InAl3BAs5 (space group R3m), Pb substituting for In, 1 in 4 by r2SCAN (remark: doubtful: the moment doesn't fit the electron count, so bands are partly filled on this k-mesh) → total magnetic moment per cell 0.556 μB, highest spin moment of any atom 0.091 μB
Hf3Si2 (space group P4/mbm, No. 127), Ir_Si center, 1 in 12 by rev-vdW-DF2 (remark: doubtful: it includes the strain energy of another functional's geometry) → ΔE_sub 0.72 eV
CoNi3Cu4 (space group R3m, No. 160) by EAM (force field) → elastic constant C44 59.23 GPa, Hill-averaged Poisson ratio 0.289, longitudinal wave speed cL in a polycrystal 5.117 km s⁻¹, aggregate shear-wave velocity VS 2.789 km s⁻¹, ΘD (elastic) 411.9 K
RhTeBr (space group P21/m, No. 11), freestanding sheet, 4 layers by EV93 → electron effective mass 0.28 m_e
AlN (space group P42/mnm) by PET-MAD-S 1.6 (machine-learned potential) → volume 10.8 Å3/atom; vs measured: AlN (P63mc): volume = 10.43 Å³/atom (diffraction)
VW2GeSi5 (space group Fmm2, No. 42), (0 1 0)-oriented surface, 6.8 Å film by PBEsol → electronic density of states near the Fermi level (within about 0.2 eV) 0.691 states/eV per atom
HgGeSb2 (space group I-42d) by GAM → electronic density of states near the Fermi level (within about 0.2 eV) 0.098 states/eV per atom
Rb2MnCu2Te4, (110) slab, about 8 Å thick (on the ordered crystal's own axes), with S for the outermost Te by HSE06 → magnetic moment 0.33 μB/atom
InGa3Al2As6 (space group C2, No. 5), Tl_Ga center (site 1 of 2), 1 in 12 by MACE-MPA-0 (machine-learned potential) → ΔE_sub 1.08 eV
LiRaFeF6 (space group P312, No. 149), neutral V_F center, 27-atom cell, from the pure elements by r2SCAN → formation energy 4.26 eV
Zr3Rh2NiGa3 (space group P-62m, No. 189) by BEEF-vdW (remark: doubtful: it includes the strain energy of another functional's geometry) → formation energy from the elements -0.75 eV atom⁻¹
Ti3Zn2N (space group P4132), (001) surface, 8.4 Å film by r2SCAN → workfunction 3.75 eV
RuNi3Cu2 (space group P3m1, No. 156), (11-20)-oriented surface, 5.1 Å film by r2SCAN (remark: doubtful) → workfunction 4.35 eV
RhNi4 (space group I4/mmm), (110) surface, 5.4 Å film by PBEsol → surface energy per unit area 2.57 J m-2
RhNbO4, (001) slab, about 13 Å thick (on the ordered crystal's own axes), with S for the outermost O by TM → E_vac − E_VBM 5.79 eV
Zr5Rh4Cu (space group P4/mmm, No. 123) by r2SCAN → calculated bandgap 0.00 eV
Mg2AlNb6C3 (space group Cm, No. 8) by r2SCAN → mean Mg–neighbor distance (12 nearest neighbors) 3.078 angstrom, mean Al–neighbor distance (12 nearest neighbors) 3.070 angstrom
Sr3TiO5 (space group I4/mcm, No. 140), Rb_Sr center (10-fold site), 1 in 12 by PBEsol → total magnetic moment per cell 1 μB, highest spin moment of any atom 0.253 μB
Mg2Y6C (space group C2/m, No. 12) by v2-sregTM → electronic density of states near the Fermi level (within about 0.2 eV) 0.857 states/eV per atom
Co4B3 (space group C2/c, No. 15), neutral V_Co center (site 1 of 2), 42-atom cell, B-rich by HSE06 (remark: doubtful: it includes the strain energy of another functional's geometry) → formation energy 0.71 eV
pentavanadium octasulfide (space group C2/m, No. 12), Zn_V center (site 1 of 3), 1 in 10 by r2SCAN (remark: doubtful: it includes the strain energy of another functional's geometry) → ΔE_sub 1.65 eV
B1 zirconium(III) nitride by LDA → electronic density of states near the Fermi level (within about 0.4 eV) 0.315 states/eV per atom
CsNaSe (space group P4/nmm), Cd substituting for Na, 1 in 8 by r2SCAN → ΔE_sub 2.11 eV
PdAu2Cu2Zn2 (space group C2/m, No. 12), Hg_Zn center, 1 in 8 by r2SCAN+SOC → electronic density of states near the Fermi level (within about 0.4 eV) 0.297 states/eV per atom